formula  space group  theory  calculated band gap E_g [eV]  measured
chalcopyrite CdGeAs2  I-42d, tetragonal  TPSSh  0.34  band gap 0.53 eV
tetragonal SmMnSi  P4/nmm, tetragonal  GGA-PBEsol  0.00  -